{"compound": "Li₂MnGaF₇", "space_group": "Imma, no. 74", "method": "PBE+U", "calculated gap between filled and empty bands at the mesh's k-points, which can be wider than the band gap (0 if under 0.1 eV) [eV]": 3.30}
{"compound": "AuPb2Ga2", "space_group": "Aea2", "method": "SevenNet-0 (machine-learned potential)", "volume [Å³ per atom]": 25.0}
{"compound": "In₃AlN₄", "space_group": "P4̄3m, no. 215", "method": "PET-MAD-S 1.6 (machine-learned potential)", "energy of formation [eV per atom]": -0.46}
{"compound": "ZrBr2", "system": "sheet, on the lattice of ZrI2", "method": "HSE06@PBE", "electron affinity [eV]": 3.57}
{"compound": "Sr₂NbPbO₆", "space_group": "P4/mmm, no. 123", "method": "DFT-PBEsol", "density [g/cm³]": 6.486, "mean distance to the nearest neighbour [Å]": 2.206, "lattice constant a [Å]": 4.166, "lattice constant c [Å]": 8.428, "mean distance from the Nb site to its 6 nearest neighbours [Å]": 2.027}
{"compound": "IrNi2Cu2Al5", "space_group": "Cm", "system": "-1% biaxial strain in the (001) plane", "method": "DFT-PBE", "density of states within about 0.2 eV of the Fermi level [states/eV per atom]": 0.365, "energy relative to the unstrained cell [meV/atom]": 2.449, "mean in-plane stress, positive in tension [GPa]": -2.787}
{"compound": "MnI2", "space_group": "C2/m", "method": "hybrid DFT (HSE06)", "calculated band gap [eV]": 3.35, "experiment": "MnI2 (P-3m1): band gap 4.4 eV (film, 1 layer, scanning tunnelling microscopy and spectroscopy)"}
{"compound": "Ti₆IrPd", "space_group": "P6̄m2, no. 187", "method": "SevenNet-l3i5 (machine-learned potential)", "energy of formation [eV per atom]": -0.41}
{"compound": "PtTi", "space_group": "P4/mmm", "system": "on the lattice of PtFe", "method": "TPSS", "density of states within about 0.4 eV of the Fermi level [states/eV per atom]": 1.056}
{"compound": "InAlP2", "space_group": "P-4m2", "system": "+1% uniaxial strain along [110], other dimensions held", "method": "GFN1-xTB (tight binding)", "energy relative to the unstrained cell [meV/atom]": 0.724, "uniaxial stress, positive in tension [GPa]": 0.976}
{"compound": "GaBNP", "space_group": "P6̄m2, no. 187", "method": "PBE+D3", "remark": "without LO-TO splitting", "top optical phonon [cm⁻¹]": 966}
{"compound": "Sn₂Ge₃Se₅", "space_group": "C2/m, no. 12", "method": "hybrid DFT (HSE06)", "remark": "doubtful: the gap is so narrow that the bands may be crossed or inverted", "calculated smallest direct gap [eV]": 0.044}